Computed values

| formula | space group | theory | remark | top optical phonon [cm⁻¹] | lab value |
|---|---|---|---|---|---|
| CoMoSeO6 | P21212 | r²SCAN+U+rVV10 | has imaginary modes; without LO-TO splitting | 996 | - |
| Nb10Ga6C | P-31m | DFT (r2SCAN) | without LO-TO splitting | 534 | - |
| InTaO4 | Cmmm | DFT (r2SCAN) | has imaginary modes; without LO-TO splitting | 812 | InTaO4 (P2/c): highest zone-centre phonon = 829 cm⁻¹ (powder, Raman scattering) |
| CuGaF6 | R-3 | DFT (r2SCAN) | without LO-TO splitting | 621 | - |
| zircon-type DyAsO4 | - | DFT (r2SCAN) | without LO-TO splitting | 890 | highest zone-centre phonon = 893 cm⁻¹ (polarised Raman) |
| Chevrel-phase Mo3Te4 | - | DFT (r2SCAN) | without LO-TO splitting | 261 | - |
| Rb2SeO4 | Pnma | DFT (r2SCAN) | without LO-TO splitting | 892 | - |
| CrTiVO6 | P42nm | r²SCAN+U | has imaginary modes; without LO-TO splitting | 806 | - |